Simulation summary

r2SCAN run on wurtzite GaAs (P63mc) (remark: without LO-TO splitting) finished: highest Γ-point phonon frequency = 266 cm^-1 [experiment: GaAs (P63mc): highest zone-centre phonon 267 cm⁻¹ (nanostructure, Raman scattering at room temperature)]
PET-OMat-S (machine-learned potential) run on CdK4P2 (R-3m) (remark: without LO-TO splitting) finished: highest Γ-point phonon frequency = 325 cm^-1 [experiment: highest zone-centre phonon 355 cm⁻¹ (powder, far-infrared absorption)]
Tersoff (force field) run on wurtzite ZnO, -1.5% strain applied along the [11-20] axis (remark: without LO-TO splitting) finished: highest Γ-point phonon frequency = 678 cm^-1 [experiment: unstrained ZnO (P63mc): highest zone-centre phonon 551.7 cm⁻¹ (single crystal, 10 K, inelastic neutron scattering)]
r2SCAN run on hcp Ag (P63/mmc), -3.6% biaxial strain in the (0001) plane (remark: without LO-TO splitting) finished: highest Γ-point phonon frequency = 161 cm^-1
PBEsol run on ordered Sc0.5In0.5N (P4/mmm), +0.5% strain applied along the [110] axis (remark: without LO-TO splitting) finished: highest Γ-point phonon frequency = 510 cm^-1
MACE-MPA-0 (machine-learned potential) run on Pb2CuMgO4 (P4/mmm) (remark: without LO-TO splitting) finished: highest Γ-point phonon frequency = 758 cm^-1
PET-OMat-S+D3(BJ) (machine-learned potential) run on zinc blende GaSb, +0.75% (110) biaxial strain (remark: without LO-TO splitting) finished: highest Γ-point phonon frequency = 220 cm^-1 [experiment: GaSb (F-43m): highest zone-centre phonon 226 cm⁻¹ (by Raman scattering, on a bulk sample)]
MACE-MPA-0 (machine-learned potential) run on CoCu3 (P-6m2) (remark: without LO-TO splitting) finished: highest Γ-point phonon frequency = 237 cm^-1
PBE run on Ru2NbTi (Fm-3m) (remark: without LO-TO splitting) finished: highest Γ-point phonon frequency = 209 cm^-1
GFN1-xTB (tight binding) run on CuPt-ordered InGaP2 (R3m) (remark: without LO-TO splitting) finished: highest Γ-point phonon frequency = 344 cm^-1 [experiment: InGaP2 (alloy, F-43m): highest zone-centre phonon 372 cm⁻¹ (infrared transmission)]
PET-OMat-S (machine-learned potential) run on ordered Zr0.125Hf0.875Si (Cmmm) (remark: without LO-TO splitting) finished: highest Γ-point phonon frequency = 342 cm^-1
PBEsol run on SnSi2O6 (C2/c), +0.5% (100) biaxial strain (remark: without LO-TO splitting) finished: highest Γ-point phonon frequency = 1086 cm^-1